As measured, unstrained BP (F-43m) has a band gap of 2.2 eV (powder, optical spectroscopy). At the PBE0 level, zinc-blende boron monophosphide ((111) biaxial strain, ε = -3%) shows a calculated band gap of 2.59 eV.
At the GGA-PBEsol level, PtAuCu6 (Fm-3m) shows an E_form of -0.11 eV atom⁻¹.
At the GGA-PBEsol level, cristobalite-like germanium(IV) selenide (No. 122) shows a θD from elastic constants of 169.2 K.
As measured, unstrained CdTe (F-43m) has a volume of 34.01 Å³/atom (diffraction). At the DFT-LDA level, cubic cadmium(II) telluride ((001) biaxial strain, ε = +2%) shows a cell volume per atom of 32.9 Å^3/atom.
In the lab, SiC (R3m) shows a volume of 10.35 Å³/atom (diffraction). At the GFN1-xTB (tight binding) level, carborundum (SiC) (No. 156) shows a cell volume per atom of 11.3 Å^3/atom.
According to GGA-PBEsol, BeZnSe2 (No. 156) has a mass density of 4.926 g/cm^3, a mean nearest-neighbour distance of 2.281 Å, a lattice parameter along the a axis of 3.794 Å, a cell length c of 6.283 Å and a mean distance d_avg of the 4 nearest atoms from the Be site of 2.276 Å.
When unstrained ZnO (wurtzite, P63mc) is measured, the bulk modulus is 139.4 GPa. At the GGA-PBEsol level, zinc(II) oxide (ZnO) (No. 216) (uniaxial strain ε = -2.4% along [110]) shows a bulk modulus B of 151 GPa.
At the GGA-PBE level, VMoN2 (P-6m2) shows a DOS within ~0.2 eV of EF of 0.546 states/eV per atom.